compound; space group; theory; average volume per atom [Å^3/atom]; observed
hexagonal Pr8CoGa3; P6_3mc; r²SCAN; 28; -
triclinic NpP2BrO8; P-1; r²SCAN; 17; -
triclinic C10H6Cl4GaNSe2; P-1; r2SCAN+rVV10; 15; volume 15.53 Å³/atom (295 K, diffraction)
orthorhombic Ca2RhZn2; Immm; r²SCAN; 21; -
SrCa7Mn7TiO22; Cm; r2SCAN+U; 11; -
orthorhombic Au2BiSb; Pmmn; r2SCAN+rVV10; 24; -
monoclinic YTeO4F; C2/m; r²SCAN; 16; -
TlMnH2Cl8; C2/m; r2SCAN+U+rVV10; 23; -
RbNa2Te4; C2/c; r2SCAN+rVV10; 34; -
orthorhombic SrNdCuSe2S; Cmcm; r²SCAN; 24; -
trigonal Cs2PdPoO6; P-3m1; r²SCAN; 20; -
orthorhombic CuPdPt2O6; Cmmm; r2SCAN+U; 11; -
tetragonal La2Ni4Ge3Sb; P4mm; r²SCAN; 18; -
tetragonal PaCuP2; I4/mmm; r²SCAN; 17; -
orthorhombic Mg2Ir3In; Cmmm; r²SCAN; 15; -
tetragonal Ti8NiAg3; P4/mmm; r²SCAN; 16; -
tetragonal Sc2FeAl; P4/mmm; r²SCAN; 18; -
orthorhombic AgP3O9; C222_1; r²SCAN; 12; -
tetragonal Ta2Ni2Ru; P4/mbm; r²SCAN; 14; -
rhombohedral Ba2Cu6GaAl; R-3m; r²SCAN; 20; -
Rb4OSe; Fddd; r2SCAN+rVV10; 34; -
monoclinic Y6Se3S2; C2/m; r²SCAN; 24; -
hexagonal Mg5ZnGa2; P6_3/mmc; r²SCAN; 20; -
Li3Pb2PaSe6; C2/m; r2SCAN+rVV10; 25; -